Computed values

| Formula | Space group | System | Functional | Mean atomic volume [A^3/atom] | experiment |
|---|---|---|---|---|---|
| CSi11 | Cm | - | DFT-PBEsol | 18.1 | - |
| Cd2Hg4S3Te3 | P3m1, trigonal | - | DFT-PBEsol | 29.6 | - |
| MnFeNi | P3m1, trigonal | - | MEAM (force field) | 11.7 | - |
| Pt2Al3 | P-3m1, trigonal | at 8 GPa | PET-OMat-S (machine-learned potential) | 15.5 | - |
| AgO | P42/mmc, tetragonal | - | DFT (LDA) | 13.9 | AgO (C2/c): volume = 13.33 Å³/atom (diffraction) |
| Al7GaN4P4 | Pm | - | PET-OMat-S (machine-learned potential) | 15.2 | - |
| NaNbOH3 | P-1, triclinic | at 9 GPa | DFT-PBE | 9.5 | - |
| antifluorite Mg2Ge | - | at 3 GPa | DFT-r2SCAN | 20.4 | - |
| Ga2Al3BN6 | P3m1, trigonal | - | DFT-PBE | 10.3 | - |
| AuBe5-type ZrNi5 | F-43m, cubic | - | DFT-PBEsol | 12.0 | - |
| SnGe3 | P3m1, trigonal | +0.5% uniaxial strain along [0001] | GFN1-xTB (tight binding) | 26.3 | - |
| La4AgAlSn2 | C2/m, monoclinic | - | DFT-PBEsol | 27.0 | - |